Experimentally, GaS (3-layer polytype, R-3m) has a band gap of 2.55 eV (film, room-temperature photoluminescence). r²SCAN+D3(BJ) gives GaS (R-3m) (+2% biaxial strain in the (10-10) plane, other dimensions held) a calculated lowest direct bandgap of 1.959 eV. DFT (PBEsol) predicts that CuBiO2 (Pma2) has a formation enthalpy of -0.75 eV/atom. DFT (PBEsol) predicts that ScIn3S6 (R-3) (-0.5% biaxial strain in the (10-10) plane) has a calculated lowest direct bandgap of 1.271 eV. HSE06 hybrid DFT predicts that Zr2CoPtCu2Sn2 (P-4m2, #115) (remark: without LO-TO splitting) has a highest optical phonon frequency at Γ of 225 cm⁻¹. DFT (PBEsol) predicts that Zr5TaGe4 (P4/m) (-1% biaxial strain in the (001) plane) (remark: doubtful: the k-mesh, or the interpolation on it, may be too coarse) has a D(E) averaged from about 0.2 eV below to about 0.2 eV above EF of 0.654 states/eV per atom. In experiments on unstrained InSe (hexagonal layered), the smallest direct gap is 1.4 eV. rVV10 gives indium monoselenide (InSe) (C2/m, #12) (-1% uniaxial strain along [100]) (remark: doubtful: it relaxed to a cell whose proportions differ from the given one's by over 8%) a calculated lowest direct bandgap of 0.956 eV. HSE06 hybrid DFT gives dimanganese nitride (Mn2N) (P-31m, #162) (remark: doubtful) a formation enthalpy of -0.08 eV/atom. PBEsol+DMFT gives LaMoSbO6 (P312, #149) a largest screened d-shell local moment in the paramagnetic phase of 0.047 Bohr magnetons and a maximum equal-time d-shell moment of 1.606 Bohr magnetons.